Simulation summary

Within r2SCAN meta-GGA, orthorhombic MgCaAsCl in Pmm2, No. 25 (remark: doubtful: the gap is so narrow that the bands may be inverted) is found to have a hole effective mass mh* harmonically averaged over directions of 0.293 m₀.
monoclinic Sn2GeSiO8 in C2, No. 5 ((100) plane strained biaxially by -0.75%) was studied in GGA-PBEsol, where its volume per atom equals 15.7 Å^3/atom.
hexagonal RuMo in P-6m2, No. 187 ((0001) plane strained biaxially by -1.2%) was studied in MACE-MPA-0 (machine-learned potential) (remark: without LO-TO splitting), where its highest optical phonon frequency at Γ equals 122 cm⁻¹.
Within GGA-PBE, monoclinic Ti3ZrO8 in Cm, No. 8 (+2.4% biaxial strain parallel to (100), zero out-of-plane strain) is found to have a strain-induced change in total energy of 15.76 meV atom⁻¹ and a half-trace of the in-plane stress tensor (compression negative) of 7.602 GPa.
In experiments on Zn3MgO4 (alloy, P63mc), the band gap is 3.83 eV (film, optical absorption). Within GGA-PBE, trigonal Zn3MgO4 in P3m1, No. 156 (under uniaxial strain of +1.5% in the [0001] direction) is found to have a computed band gap of 1.20 eV.
Within r2SCAN meta-GGA, orthorhombic CuAgAs2S2 in Pmn2_1, No. 31 ((001) plane strained biaxially by +0.5%) (remark: doubtful: the gap is so narrow that the bands may be crossed or inverted) is found to have a computed minimum vertical band gap of 0.198 eV.
Within MEAM (force field), orthorhombic Fe3Mn2 in Fmmm, No. 69 (-3.6% biaxial strain parallel to (001), zero out-of-plane strain) is found to have a strain-induced change in total energy of 41.76 meV atom⁻¹ and a half-trace of the in-plane stress tensor (compression negative) of -17.14 GPa.
Within MACE-MPA-0 (machine-learned potential), orthorhombic Ge3Si5 in Cmm2, No. 35 (uniaxial [010] strain of +1.6%, laterally clamped) is found to have a lowest zone-center optical phonon frequency (negative if imaginary) of 107.1 cm⁻¹.
Within GGA-PBEsol, trigonal TiHgCO in P3m1, No. 156 (fixed HgZrCO cell) is found to have a lowest zone-center optical phonon frequency (negative if imaginary) of -62.23 cm⁻¹.
trigonal Al3InB2N6 in P3m1, No. 156 (fixed GaAl3B2N6 cell) was studied in GGA-PBE, where its computed band gap equals 1.12 eV.
Within DFT-LDA, trigonal MnMgO2 in P3m1, No. 156 is found to have a volume per atom of 12.3 Å^3/atom.
NbSi2C3 in P3m1 (-2.4% biaxial strain in the (11-20) plane) was studied in DFT-LDA, where its electronic DOS in a window of about ±0.4 eV centered on the Fermi energy equals 0.290 states/eV per atom, its strain-induced change in total energy equals 19.22 meV atom⁻¹ and its half-trace of the in-plane stress tensor (compression negative) equals -11.31 GPa.
In4PSb3 in Amm2 was studied in PET-OMat-S (machine-learned potential), where its lowest zone-center optical phonon frequency (negative if imaginary) equals 15.93 cm⁻¹.
tetragonal WGeO4 in I-4m2, No. 119 was studied in GGA-PBE, where its ρ equals 6.193 g/cm³, its average nearest-neighbour interatomic distance equals 1.975 Å, its a-axis length equals 3.860 Å, its c lattice constant equals 11.54 Å and its mean distance between the tungsten site and the 6 closest atoms equals 1.940 Å.
Within PET-OMat-S (machine-learned potential), monoclinic GeSi2N4 in P2_1/m, No. 11 ((100) plane strained biaxially by -0.5%) is found to have a volume per atom of 11.2 Å^3/atom.
orthorhombic Ag5PS4Cl2 in Amm2, No. 38 was studied in HSE06 hybrid DFT, where its computed minimum vertical band gap equals 2.856 eV.
Within GGA-PBEsol, rhombohedral AlBiO3 in R3m, No. 160 is found to have a computed band gap of 2.53 eV.
Measurements on HfO2 (phase not stated) find a formation enthalpy of -266 kcal/mol (298 K). anatase hafnia in I4_1/amd, No. 141 was studied in PW91 (remark: doubtful: it includes the strain energy of another functional's geometry), where its formation energy equals -3.55 eV atom⁻¹.
Within PET-OMat-S (machine-learned potential), ZnPb3 in Fm-3m is found to have a formation energy of 0.13 eV atom⁻¹.
Within PET-OMAD-S+D3(BJ) (machine-learned potential), trigonal Al4Se3S in P3m1, No. 156 is found to have a formation energy of -0.66 eV atom⁻¹.
tetragonal InTiN2 in P4/mmm, No. 123 was studied in PET-OMat-S (machine-learned potential) (remark: without LO-TO splitting), where its highest optical phonon frequency at Γ equals 507 cm⁻¹.
A sheet of MoW3Se6Te2 (-1% uniaxial strain in its plane, at right angles to a shortest lattice vector) was studied in PET-OMAD-S (machine-learned potential), where its strain-induced change in total energy equals 1.161 meV atom⁻¹ and its σ2D (uniaxial, tensile positive) equals -1.120 N/m.
Within PET-OMat-S (machine-learned potential), rhombohedral Ga4InAsSb4 in R3m, No. 160 ((0001) plane strained biaxially by -2%) is found to have a strain-induced change in total energy of 7.256 meV atom⁻¹ and a half-trace of the in-plane stress tensor (compression negative) of -2.000 GPa.
Mg4ZnO5 in R-3m (+3% biaxial strain in the (10-10) plane) was studied in rigid-ion Morse (force field), where its volume per atom equals 9.8 Å^3/atom.
trigonal AlInScN3 in P3m1, No. 156 (under uniaxial strain of +1.5% in the [11-20] direction) was studied in MACE-MPA-0 (machine-learned potential), where its strain-induced change in total energy equals 2.124 meV atom⁻¹ and its axial stress under uniaxial loading (tensile positive) equals 4.101 GPa.
tetragonal Ca5Ge3H in I4/mcm, No. 140 (applied [100]–[001] shear of +4.5%) was studied in PBE+D3(BJ), where its computed band gap equals 0.00 eV.
Within GGA-PBEsol, monoclinic ZrSi2O6 in C2, No. 5 is found to have a volume per atom of 15.7 Å^3/atom.
VSiO4 in I41md was studied in DFT-LDA, where its volume per atom equals 8.6 Å^3/atom.
tetragonal InPt6Sb in P4/mmm, No. 123 was studied in GGA-PBE, where its formation energy equals -0.29 eV atom⁻¹.
A sheet of BiSnSbS4 was studied in WC (remark: doubtful), where its E_vac − E_CBM equals 5.26 eV.
Sc5Al3N8 in R-3m was studied in GGA-PBEsol, where its formation energy equals -1.76 eV atom⁻¹.
hexagonal In4Se3S in P-6m2, No. 187 was studied in DFT-LDA, where its volume per atom equals 27.4 Å^3/atom.